Computed values

NaTmO2 (space group I41/amd), -1.5% biaxial strain in the (001) plane by PBE → volume per atom 13.4 A^3/atom
4H-SiC by GW (G0W0@PBE) → calculated band gap E_g 3.07 eV [experiment: band gap 3.26 eV (4H, 300 K)]
Hf2Ti2CN (space group Pm, monoclinic) by PBE → formation energy -0.95 eV/atom
BaMn2As2 (space group I4/mmm, tetragonal) by r2SCAN → maximum atom-resolved spin moment 3.647 μ_B [experiment: ordered moment 3.9 μB (ThCr2Si2 type, for Mn)]
HfTiZr2O8 (space group I-42m) by GW (G0W0@PBE) → calculated minimum direct energy gap 5.461 eV
ordered W0.5Mo0.5 (space group Cmmm, orthorhombic), +1.6% uniaxial strain along [001], other dimensions held by AM05 (remark: doubtful) → energy difference ΔE with respect to the unstrained lattice 6.076 meV per atom
Mn3SnC (space group Pm-3m, cubic), -1.2% biaxial strain in the (111) plane by MACE-MPA-0 (machine-learned potential) → volume per atom 12.2 A^3/atom
BiSb3Te6 (space group Cm, monoclinic), +2% biaxial strain in the (100) plane by PBE+D3(BJ) → energy difference ΔE with respect to the unstrained lattice 3.246 meV per atom, half-trace of the in-plane stress tensor (compression negative) 0.794 GPa
Hf2Si2PI (space group P4mm, tetragonal) by PBEsol → formation energy -0.76 eV/atom
BaMnAsBi (space group I4/mmm, tetragonal) by PET-OMat-S (machine-learned potential) → volume per atom 29.6 A^3/atom
hexagonal La2O3 (space group P-3m1, trigonal), -3% biaxial strain in the (0001) plane by WC → calculated minimum direct energy gap 3.818 eV [experiment: La2O3 (C-form, Ia-3): optical gap 5.6 eV (film, onset of strong absorption, UV absorption edge)]
LuScAl2O6 (space group I-42m, tetragonal) by PBE → calculated minimum direct energy gap 3.051 eV